## hexagonal SnGeN$_2$ (P$\bar{6}$m2)
rev-vdW-DF2 results
density of states within about 0.2 eV of the Fermi energy: 0.582 states/eV per atom

## monoclinic TaMo$_5$N$_6$ (C2/m)
LDA results
minimum first-shell distance around N: 2.137 angstrom
longest N–neighbour distance in the first coordination sphere: 2.188 angstrom

## monoclinic Si$_2$CO$_6$ (C2), pressurized to 6 GPa
LDA results
lattice parameter a: 7.308 angstrom
b-axis length: 4.677 angstrom
cell length c: 4.969 angstrom
mass per unit volume: 3.211 g cm⁻³
average nearest-neighbor distance ⟨d$_{NN}$⟩: 1.472 angstrom
minimum first-shell distance around C: 1.371 angstrom

## orthorhombic NbTaN$_2$ (Pmm2)
r2SCAN results
mass per unit volume: 11.56 g cm⁻³
average nearest-neighbor distance ⟨d$_{NN}$⟩: 2.220 angstrom

## ZnTe
PBE results
mean atomic volume: 29.5 A^3/atom
experimental value: volume 28.22 Å³/atom (diffraction)

## orthorhombic BaSrTi$_2$O$_6$ (Amm2), under biaxial strain of +1% in the (010) plane
rev-vdW-DF2 results
electron band mass: 0.66 m_0

## hexagonal MgFe$_6$Ga$_6$ (P6/mmm)
MACE-MPA-0 (machine-learned potential) results
B$_0$: 112 GPa

## α-MgSO$_4$, shear strain of +3.6% between the [010] and [100] directions
PBE results
remark: doubtful
hole effective mass (harmonic mean over directions): 2.232 m_0

## orthorhombic HfTi$_7$Si$_8$ (Pmmm), uniaxial strain ∥ [010]: -0.8%
PBE results
density of states within about 0.4 eV of the Fermi energy: 0.585 states/eV per atom

## 2H-ZnS
WC results
electron band mass: 0.17 m_0
experimental value: electron mass 0.28 m_e (experimental value quoted from Madelung's 1992 compilation)

## trigonal LiSbTe$_2$ (P$\bar{3}$m1)
r2SCAN results
mean atomic volume: 28.7 A^3/atom

## Sn2Si4C5Ge (Cm)
PBEsol results
density of states within about 0.4 eV of the Fermi energy: 0.126 states/eV per atom
polycrystalline shear modulus in the Voigt-Reuss-Hill approximation: 92.83 GPa
E$_{Hill}$: 231.7 GPa
polycrystalline Poisson's ratio ν (Hill average): 0.248
Vickers hardness predicted by an empirical model: 14.02 GPa
aggregate compressional wave velocity V$_P$: 7.500 km s⁻¹